| Formula | Symmetry | Case | Theory | Remark | Total magnetic moment per atom [μB per atom] | expt. |
|---|---|---|---|---|---|---|
| LaCoAs | P63/mmc | - | PBE | - | 0.00 | - |
| NiFeO3 | R32 | - | PBEsol | - | 0.00 | - |
| CoMn3Te4 | P-3m1 | - | PBE | not the ground state | 1.64 | - |
| Sr5NiCr4O14 | C2/m | - | PBE+U | - | 0.42 | - |
| Fe3AlB | Pm-3m | - | MS2 | - | 0.46 | - |
| LiLa4CrO8 | Cmmm | - | PBE+U | - | 0.00 | - |
| Co3NiV8 | Pm-3m | - | revPBE | doubtful | 0.00 | - |
| Pd2NiF6 | Cmce | - | PBE+U | - | 0.22 | - |
| NaY2FeO6 | R-3 | +1.5% uniaxial deformation along [0001] | HSE06 | - | 0.30 | - |
| CoCu2 | I4/mmm | +1% equibiaxial strain in (110) | vdW-DF-cx | - | 0.52 | - |
| MgFeCr4O8 | Imm2 | - | PBEsol | - | 0.29 | - |
| Fe5Co4Pd | P4/mmm | +0.5% equibiaxial strain in (001) | LDA | - | 2.07 | - |
| La2RuBiO6 | Fm-3m | - | r2SCAN | - | 0.10 | - |
| FeCo2CSn | P4/mmm | [001], [110] shear strain component = +1.12% | PBE | - | 0.49 | - |
| CaTiCo10 | P6/mmm | - | PBE | doubtful | 1.16 | - |
| Ti2MnFe | P4/mmm | +2.25% equibiaxial strain in (001) | PBE | - | 0.14 | - |
| Pb2CuWO6 | I4/m | +2% uniaxial strain along [001] | PBEsol | - | 0.07 | - |
| CrOCl | - | two-dimensional structure, biaxial strain ε_∥ = +2.4% | LDA (VWN) | - | 1.00 | - |
| NiFe | R-3m | - | PBEsol | - | 1.60 | Fe0.5Ni0.5 (alloy, Fm-3m): saturation moment per atom 1.65 μB (magnetisation) |
| MgCo2 | P63/mmc | spin-polarized, FM | WC | - | 0.69 | - |
| Na4CuPdF8 | P-1 | +1.6% equibiaxial strain in (100) | vdW-DF-cx | - | 0.07 | - |
| tetragonal perovskite SrRuO3 | I4/mcm | +2.4% uniaxial deformation along [100] | PBEsol | - | 0.31 | SrRuO3 (Pnma): net moment 0.324 μB/atom (roughly, extrapolated to 0 K, by SQUID magnetometry, on a single crystal) |
| FeCo3 | Pm-3m | - | PBE | - | 1.86 | - |
| Pb2AsVO6 | Pmm2 | - | PBE | - | 0.02 | - |